Within r²SCAN, Ba₃ZnV₂O₉ [P-3m1] is found to have a maximum local spin moment of 0.000 μB. hexagonal YFeO₃ [P6₃/mmc] (biaxially strained by +1.5% in the (0001) plane) was studied in r²SCAN (remark: not the ground state), where its maximum local spin moment equals 4.114 μB, its strain energy equals 3.279 meV/atom and its mean in-plane stress (negative in compression) equals 2.819 GPa. Within PW91, a sheet of Ge₂MoCrTe₆ (+1% in-plane uniaxial strain perpendicular to the shortest lattice vector) is found to have a maximum local spin moment of 3.341 μB, a strain energy of 0.684 meV/atom and a uniaxial stress as force per unit width (positive for tension) of 0.510 N/m. Within PBE+U, Gd3PtGe2 [Pnma] is found to have a maximum local spin moment of 6.990 μB. Within mBJ, FePO₃ [R3m] is found to have a maximum local spin moment of 4.071 μB. Ba₂VRuO₆ [Fmmm] was studied in r²SCAN, where its maximum local spin moment equals 1.190 μB. Within LDA+U, Sr3VMnO8 [R3m] is found to have a maximum local spin moment of 1.823 μB. NiBr₃ [R-3] (lattice fixed to that of CrBr₃) was studied in LDA, where its maximum local spin moment equals 0.595 μB. Sr2In3MnO8 [P21] was studied in PBE+U, where its maximum local spin moment equals 3.830 μB. Within revPBE, MoCrSi₂ [P2₁] (-2.4% (001) biaxial strain, out-of-plane dimension fixed) (remark: doubtful) is found to have a maximum local spin moment of 0.001 μB. Within r²SCAN, Cr₂SeO₄F₂ [C2/c] is found to have a maximum local spin moment of 3.700 μB. NaNi3GeSi [Imm2] was studied in GGA-PBE, where its maximum local spin moment equals 0.000 μB. CoGa2Te4 [P-42m] was studied in LDA, where its maximum local spin moment equals 1.692 μB. Within PBE+U, CsCr₃F₁₀ [Fm-3m] is found to have a maximum local spin moment of 3.000 μB. VO₂ [Pnma] was studied in GGA-PBE, where its maximum local spin moment equals 1.035 μB. When YFeCo3B (P6/mmm) is measured, the ordered moment is 1.9 μB (for Fe, 300 K, 2c site, neutron diffraction). YFeCo₃B [P6/mmm] was studied in GGA-PBE, where its maximum local spin moment equals 2.630 μB. In the lab, BaMnSb2 (I4/mmm) shows an ordered moment of 3.95 μB (for Mn, at 4 K, by neutron diffraction, on a single crystal). BaMnSb₂ [I4/mmm] (P = 2 GPa) was studied in r²SCAN, where its maximum local spin moment equals 4.109 μB. ZrVF₆ [I4/mmm] was studied in GGA-PBEsol (remark: doubtful), where its maximum local spin moment equals 2.071 μB. Gd₁₀CoSn₃ [P6₃/mmc] was studied in PBE+U, where its maximum local spin moment equals 7.020 μB. NaLiCr₂F₈ [Immm] (biaxially strained by +2.4% in the (100) plane) was studied in revPBE, where its maximum local spin moment equals 2.773 μB. Eu₅Pt₂Ga₃ [Cmcm] was studied in PBE+U, where its maximum local spin moment equals 6.800 μB. Within r²SCAN, Zn₂FeGaO₅ [P6₃/mmc] is found to have a maximum local spin moment of 4.130 μB. Within PBE+U, Li3Fe2NiO6 [C2/m] is found to have a maximum local spin moment of 4.230 μB. Within rSCAN, CdMnS₂ [Cm] is found to have a maximum local spin moment of 4.252 μB.